DD-r2SCANH gives ScHfTaO6 (P-31c) a theoretical electronic band gap of 5.73 eV.
HSE06 predicts that Pb$_{4}$CdSe$_{5}$ (I4/mmm, No. 139) has a theoretical electronic band gap of 0.83 eV.
PBEsol+DMFT gives ZrRh$_{8}$ (I4/mmm, No. 139) a theoretical electronic band gap of 0.00 eV.
r2SCAN gives double perovskite strontium yttrium niobate (at 8 GPa) a theoretical electronic band gap of 3.93 eV. As measured, Sr2YNbO6 (P21/c) at ambient pressure has a band gap of 3.9 eV (powder, diffuse reflectance).
revTPSS gives Pd2PtGa2 (C2) a theoretical electronic band gap of 0.00 eV.
PBEsol predicts that TaNb$_{6}$Au (Amm2, No. 38) has a theoretical electronic band gap of 0.00 eV.
r2SCAN gives Mg$_{2}$CuGaSe$_{4}$ (Fmm2, No. 42) a theoretical electronic band gap of 1.43 eV.
r2SCAN predicts that Ag2HgGeSe4 (Pmn21) (+2% biaxial strain in the (001) plane, other dimensions held) has a theoretical electronic band gap of 0.00 eV.